Compound & Symmetry & Case & lab value & Functional & Theoretical E$_{gap}$ [eV] \\
\hline
gamma-TaNO & - & - & band gap = 2.03 eV (powder, optical) & r²SCAN-L & 2.39 \\
wolframite-type InNbO$_4$ & - & [100], [010] shear strain component = +1.5% & - & CAM-B3LYP & 8.07 \\
Ga3 In1 S1 Te3 & P3m1 & at 1 GPa & - & HSE06+D3 & 1.14 \\
ordered Si$_{0.5}$Sn$_{0.5}$ & Imm2 & -1.5% axial strain in the [001] direction & - & mBJ+SOC & 0.38 \\
Al1 Hf1 In1 Ti1 & P4mm & - & - & hybrid DFT (HSE06) & 0.00 \\
Mg4 Nb1 O5 & I4/m & - & - & AM05 & 0.00 \\
Sc2InGaN4 & Amm2 & -3.6% uniaxial strain along [100] & - & hybrid DFT (HSE06) & 2.43 \\
V2Pd8NiRu & C2/m & +1.6% uniaxial strain along [010] & - & WC & 0.00 \\
Cu6 Ir1 Rh1 & P4/mmm & - & - & HISS & 0.00 \\
Al1 Mo1 V4 & P4/mmm & - & - & HISS & 0.00 \\
ordered Ga$_{0.25}$Al$_{0.75}$Sb & I-42m & - & - & HSE06@PBE & 1.37 \\
Cd1 Sb1 Sc1 Te1 & R3m & - & - & DFT (r2SCAN) & 1.73 \\
GaAl3BAs5 & R3m & +1.5% biaxial strain in the (0001) plane & - & hybrid DFT (HSE06) & 0.85 \\
N4 Nb1 Ta2 V1 & Pmm2 & - & - & HSEsol & 0.00 \\
Ge2 Hf1 O8 Si1 & Pmmm & - & - & vdW-DF3-opt1 & 1.54 \\
ordered Ga$_{0.75}$Al$_{0.25}$P & Pmm2 & using the Ga$_3$AlAs$_4$ cell parameters & - & SCAN0 & 2.85 \\